Within LDA, fluorite-type BaF2 is found to have a theoretical band-gap energy of 6.77 eV. In experiments on BaF2 (Fm-3m), the band gap is 10.59 eV.
As1 Ga1 (-4.5% biaxial strain parallel to (111)) was studied in GW (G0W0 from LDA), where its theoretical band-gap energy equals 1.07 eV. Measurements on unstrained As1 Ga1 (sphalerite, F-43m) find a band gap of 1.43 eV (at Γ).
Pt in Fm-3m (at 10 GPa) was studied in PBEsol, where its theoretical band-gap energy equals 0.00 eV. In experiments on Pt (Fm-3m) at ambient pressure, the band gap is 0 eV (a metal, no gap).
trigonal Ga1 N2 Sc1 in P3m1, #156 was studied in HSE06, where its theoretical band-gap energy equals 3.48 eV.
Within HSEsol, Se1 Zn1 (-1% biaxial strain parallel to (111)) is found to have a theoretical band-gap energy of 2.40 eV. Experiment gives unstrained Se1 Zn1 (F-43m) a band gap of 2.7 eV (bulk).
trigonal Ca1 Mg2 Sb2 in P-3m1, #164 was studied in GW (G0W0 from PBEsol), where its theoretical band-gap energy equals 1.42 eV.
tetragonal Ta1 W2 in I4/mmm, #139 was studied in SCAN, where its theoretical band-gap energy equals 0.00 eV.
rhombohedral Al1 In1 N2 in R3m, #160 (+0.5% biaxial strain parallel to (0001)) was studied in LDA, where its theoretical band-gap energy equals 0.94 eV. In the lab, Al0.5In0.5N (alloy, wurtzite, P63mc) shows an optical gap of 2.56 eV (film, sputtered on sapphire, degenerate n-type 10^20-10^21 cm-3, Burstein-Moss shifted).
Ir3Sn2S2 in R-3m was studied in r²SCAN, where its theoretical band-gap energy equals 0.00 eV.
cubic Be1 Te1 in F-43m, #216 (+1.6% biaxial strain parallel to (001)) was studied in HSEsol, where its theoretical band-gap energy equals 2.36 eV. Measurements on unstrained Be1 Te1 (F-43m) find a band gap of 2.8 eV.
tetragonal Al2 As1 Sb1 in P-4m2, #115 (+0.75% biaxial strain parallel to (001)) was studied in LDA, where its theoretical band-gap energy equals 0.62 eV.
Within LDA, half-Heusler TiPtGe in F-43m is found to have a theoretical band-gap energy of 0.87 eV.
Within PBEsol, cubic Ir6 Nb1 Ta1 in Fm-3m, #225 is found to have a theoretical band-gap energy of 0.00 eV.
Within PBE, CuAl2-type Ta2Ni in I4/mcm (on the lattice of Ta2Si) is found to have a theoretical band-gap energy of 0.00 eV. As measured, unstrained Ta2Ni (C16, I4/mcm) has a band gap of 0 eV (a metal, no gap).
Within revPBE+D3(BJ), α-AlH3 (10 GPa) is found to have a theoretical band-gap energy of 2.98 eV. In the lab, AlH3 (R-3c) at ambient pressure shows an optical gap of 3.72 eV (powder, UV-vis diffuse reflectance absorption edge).
Within PBEsol, hexagonal ReB2 (uniaxial [0001] strain of -0.5%) is found to have a theoretical band-gap energy of 0.00 eV.
cubic As1 B1 in F-43m, #216 (in the unit cell of BP) was studied in HSE06@PBE, where its theoretical band-gap energy equals 1.67 eV. Measurements on unstrained As1 B1 (cubic (zinc blende), F-43m) find a band gap of 1.82 eV (single crystal, 300 K, UV-visible absorption).
antifluorite Rb2Te in Fm-3m was studied in PBE0@PBE, where its theoretical band-gap energy equals 3.40 eV. As measured, Rb2Te (phase not stated) has a band gap of 3.3 eV.
tetragonal Al1 As3 B2 in I-4m2, #119 was studied in PBE, where its theoretical band-gap energy equals 0.72 eV.
Within GW (G0W0 from PBE), Sc2GaN3 in P-3m1 is found to have a theoretical band-gap energy of 1.74 eV.
Within HSE06@PBE, rock-salt CaTe is found to have a theoretical band-gap energy of 2.31 eV. As measured, CaTe (Fm-3m) has an optical gap of 4.1 eV.
Within GW (G0W0 from PBE), trigonal Al1 N2 Sc1 in P3m1, #156 is found to have a theoretical band-gap energy of 4.30 eV.
Within HSE06, tetragonal Hf1 O4 Ti1 in I41/amd, #141 (in the unit cell of HfSiO4) is found to have a theoretical band-gap energy of 5.77 eV. Experiment gives Hf1 O4 Ti1 (orthorhombic, Pbcn) an optical gap of 3.42 eV (film, annealed, indirect allowed transition, XPS Hf:Ti 0.38:0.62, optical absorption).
Within GW (G0W0 from PBE), cubic Cu1 Li2 Sb1 in F-43m, #216 is found to have a theoretical band-gap energy of 0.71 eV.